Simulation summary

| Formula | Symmetry | System | Method | Remark | V/N [Å³/atom] | lab value |
|---|---|---|---|---|---|---|
| CsRbHgGeSe4 | I222 | - | LDA | - | 29 | - |
| AlSiS | R-3m | - | rev-vdW-DF2 | - | 22 | - |
| RuGa2 | Fddd | - | MS1 | - | 14 | - |
| Cr4Ni | Fmmm | - | HSE06 | - | 11 | - |
| TaMo2AlB8 | P6/mmm | - | PBEsol | - | 9 | - |
| RbTlSe | R3m | - | MACE-MPA-0 (machine-learned potential) | - | 39 | - |
| LiTlGeF6 | P312 | - | PET-OMat-S (machine-learned potential) | - | 16 | - |
| ordered Zn0.75Cd0.25 | R-3m | - | PBEsol | - | 16 | - |
| ε-bismuth sesquioxide | - | under biaxial strain of +3% in the (100) plane | MACE-MPA-0 (machine-learned potential) | doubtful: it relaxed to a cell whose proportions differ from the given one's by over 8% | 21 | unstrained Bi2O3 (Pccn): volume 17.62 Å³/atom (293 K, diffraction) |
| Pd2CuAl3 | P4/mmm | - | HSE12s | - | 14 | - |
| SrN6 | Fddd | under 2.5 GPa | PBEsol | - | 14 | - |
| Ti2Mo2N3 | C2/m | - | MACE-MPA-0 (machine-learned potential) | - | 11 | - |
| ordered InSnI0.5Br2.5 | Cm | - | r2SCAN | - | 37 | - |
| V4NbC4 | I4/m | - | PET-OMat-S (machine-learned potential) | - | 10 | - |
| ordered In0.2Ga0.6Al0.2N | Imm2 | - | r2SCAN | - | 12 | - |
| ordered Ta0.75Nb0.25As | C2 | - | HSE06 | - | 17 | - |
| CuAgIn4Sn4 | Amm2 | - | vdW-DF | - | 27 | - |
| ordered PbS0.5Se0.5 | I4_1/amd | under 1 GPa | SevenNet-l3i5 (machine-learned potential) | - | 28 | - |
| K4H2ClBr | P2/m | -1.5% biaxial strain in the (001) plane | PBEsol+D3 | - | 27 | - |
| PbTiO3 (lead(II) titanate) | C2/m | - | CHGNet 0.3.0 (machine-learned potential) | - | 14 | PbTiO3 (P4mm): volume 12.62 Å³/atom (298 K, diffraction) |
| InAl4As2P3 | R3m | - | PBEsol | - | 22 | - |
| Mo3WO12 | Cm | +2.4% biaxial strain in the (001) plane | r2SCAN | - | 14 | - |
| InAl2NAs2 | P3m1 | under biaxial strain of +3% in the (0001) plane | LDA | - | 21 | - |
| Nb5Ir | Cmmm | - | HSE06 | - | 17 | - |
| ordered CsFe2Se1.5S0.5 | Amm2 | - | PBEsol | - | 20 | - |
| BaAgAu2Zn | I-4m2 | - | r2SCAN+SOC | - | 24 | - |
| CuMg3Zn2 | Amm2 | - | PBEsol | - | 17 | - |
| Y2CoRu3P4 | C222 | under biaxial strain of +1% in the (001) plane | r2SCAN | - | 15 | - |
| MgZn4Se5 | R3m | - | B3LYP+SOC | - | 25 | - |
| Ta3AuZn2 | P4/mmm | - | rVV10 | - | 17 | - |
| ordered Si0.375Ge0.625 | Pmm2 | - | PBEsol | - | 22 | - |
| Ir2In2B | Immm | under 1.5 GPa | HSE06 | - | 16 | - |